DFT results

Task: estimate the r2SCAN+U result for NiTa₂O₆ (nickel tantalate) (space group P4₂/mnm).
Answer: formation energy -2.79 eV per atom

Q: What does r²SCAN give for Zr₃Al₂O (zirconium aluminum oxide) (space group P4₁32)?
A: The formation energy is -1.32 eV per atom.

Task: estimate the r2SCAN+rVV10 result for Ba₃(AsO₄)₂ (barium arsenate) (space group R3̄m).
Answer: formation energy -2.59 eV per atom
Experimentally, it has a formation enthalpy of -3421.7 kJ/mol (298.15 K).

Task: estimate the r²SCAN result for As₄Ga₂SiZn (space group I4̄2m).
Answer: formation energy -0.37 eV per atom

Q: What does r²SCAN give for In2O3 (space group Pbcn)?
A: The formation energy is -1.81 eV per atom.
As measured, In2O3 (Ia-3) has a formation enthalpy of -221.3 kcal/mol (298 K).

Task: estimate the r2SCAN+U result for CrVO₃ (chromium vanadium oxide) (space group R3c).
Answer: formation energy -2.44 eV per atom

Q: What does r²SCAN give for NbMn₂Ni₉ intermetallic (space group P4/mmm)?
A: The formation energy is -0.19 eV per atom.

Task: estimate the r2SCANh result for Dy₂O₂S (dysprosium oxysulfide) (space group P3̄m1).
Answer: formation energy -3.58 eV per atom
When it is measured, the formation enthalpy is -1762 kJ/mol, or -3.653 eV/atom (powder, average of compiled experimental values).

Q: What does r²SCAN give for Zr₂V₃Ni intermetallic (space group P6₃/mmc)?
A: The formation energy is -0.12 eV per atom.

Task: estimate the r2SCANh result for Ba3CdTa2O9 (space group P-3m1).
Answer: formation energy -3.08 eV per atom

Q: What does r2SCAN+rVV10 give for Ag₂SeSnTe₂ (space group Cmc2₁)?
A: The formation energy is -0.15 eV per atom.

Q: What does r²SCAN give for MgAg₃Sn intermetallic (space group P2₁/m)?
A: The formation energy is -0.08 eV per atom.

Task: estimate the r²SCAN result for BiInO₆Te (space group P312).
Answer: formation energy -1.39 eV per atom

Task: estimate the r²SCAN result for MgZr2Ag (space group P4mm).
Answer: formation energy -0.10 eV per atom

Q: What does r2SCAN+rVV10 give for BaTe₃ (barium tritelluride) (space group P4̄2₁m)?
A: The formation energy is -1.08 eV per atom.

Q: What does r²SCAN give for Os₇B₃ (osmium boride) (space group P6₃mc)?
A: The formation energy is 0.10 eV per atom.

Task: estimate the r²SCAN result for Pd₅InAs (palladium indium arsenide) (space group P4/mmm).
Answer: formation energy -0.53 eV per atom

Q: What does r²SCAN give for orthorhombic CaZrO3 (space group Pnma)?
A: The formation energy is -3.60 eV per atom.
Measurements on CaZrO3 (Pnma) find a formation enthalpy of -1767 kJ/mol (298 K, Kubaschewski's thermochemical tables).

Task: estimate the r²SCAN result for Ba2Zn6Ge3 (space group P-62m).
Answer: formation energy -0.36 eV per atom

Task: estimate the r²SCAN result for Ti8C4N3 (space group C2/m).
Answer: formation energy -1.38 eV per atom

Task: estimate the r²SCAN result for X2-scandium oxyorthosilicate.
Answer: formation energy -3.56 eV per atom

Task: estimate the HSE06 result for ZnInGaTe₄ (zinc indium gallium telluride) (space group I4̄).
Answer: formation energy -0.50 eV per atom

Task: estimate the r2SCAN+U result for SrCaCuO₃ (strontium calcium copper oxide) (space group Imm2).
Answer: formation energy -2.40 eV per atom

Q: What does r²SCAN give for ThCu₃ intermetallic (space group Cmcm)?
A: The formation energy is -0.15 eV per atom.

Task: estimate the r²SCAN result for LiSc₄Ni₃ intermetallic (space group I4/mmm).
Answer: formation energy -0.32 eV per atom

Q: What does r2SCAN+D4 give for GeScTe₄ (space group P1̄)?
A: The formation energy is -0.51 eV per atom.

Q: What does r²SCAN give for Y3Rh6Ga5 (space group Pmmn)?
A: The formation energy is -0.90 eV per atom.

Q: What does r2SCAN+U give for cubic perovskite BaFeO₃?
A: The formation energy is -2.16 eV per atom.

Q: What does r2SCAN+rVV10 give for Pd₃Bi₂S₂ (palladium bismuth sulfide) (space group I2₁3)?
A: The formation energy is -0.40 eV per atom.

Task: estimate the r²SCAN result for La₃Os intermetallic (space group Pnma).
Answer: formation energy -0.17 eV per atom

Q: What does r²SCAN give for CuMg₂GaSe₄ (copper magnesium gallium selenide) (space group I4̄2m)?
A: The formation energy is -0.99 eV per atom.

Task: estimate the r2SCAN+rVV10 result for NaNbS₆ (sodium niobium sulfide) (space group Cc).
Answer: formation energy -0.78 eV per atom